* AgMnZnAsTe4 (I-4), on the lattice of AgLiMnAsTe4: HSE06 computed band gap 0.93 eV
* Y2In3GaN6 (P4mm), at 5 GPa: HLE17 computed band gap 0.00 eV
* A7 phosphorus, -2% biaxial strain in the (0001) plane: rev-vdW-DF2 computed band gap 0.00 eV; vs measured: unstrained P (black phosphorus (orthorhombic), Cmce): band gap 0.33 eV (4.4 K, scanning tunneling spectroscopy)
* cubic ScCa2TaO6 (Fm-3m, no. 225): vdW-DF-C09 computed band gap 3.11 eV
* Sr3SiO (Imma), +0.5% biaxial strain in the (100) plane: rVV10 (remark: doubtful: the gap is so narrow that the bands may be crossed or inverted) computed band gap 0.11 eV; vs measured: Sr3SiO (Pnma): optical gap 0.84 eV (from a Tauc plot for a direct gap, at room temperature, by diffuse reflectance, on a pressed powder)
* tetragonal ordered La3Ga0.75Al0.25 (P4/mmm, no. 123): HSE06 computed band gap 0.00 eV
* rhombohedral Zn3InAlSe6 (R3, no. 146): MVS computed band gap 2.61 eV
* PtLi7 (Fm-3m): HSE06 computed band gap 0.00 eV
* orthorhombic Ti3SiB (Cmcm, no. 63), on the lattice of Ti3SiC: PBEsol computed band gap 0.00 eV
* tetragonal pentatungsten trisilicide (I4/mcm, no. 140), at 12 GPa: r2SCAN+SOC computed band gap 0.00 eV; vs measured: W5Si3 (I4/mcm) at ambient pressure: band gap 0 eV (a metal, no gap)
* NbSCl2 (C2): HSE06+D3 computed band gap 1.78 eV
* stannite copper cadmium tin selenide: HSE06 computed band gap 0.63 eV; vs measured: band gap 0.94 eV (stannite, 300 K, direct, average or recommended value)